Computed values

orthorhombic Ag$_2$MnGeTe$_4$ (Pmn2$_1$) by r2SCAN+rVV10 => nearest neighbours (Ge–Te) 2.59 Å, nearest neighbours (Mn–Te) 2.69 Å, nearest neighbours (Ag–Te) 2.74 Å
hexagonal MgCuIn (P$\bar{6}$2m) by DFT (r2SCAN) => permittivity at 633 nm (ε1) -7.5, permittivity at 633 nm (ε2) 27
tetragonal strontium bromide (SrBr$_2$) (P4/n) by r2SCAN+rVV10 => mean Bader charge (Sr) 1.61 e, mean Bader charge (Br) -0.80 e
orthorhombic K$_2$FeF$_5$ (Pnma) by r2SCAN+U => volume 14.9 Å³/atom; vs measured: volume = 15.15 Å³/atom (296 K, diffraction)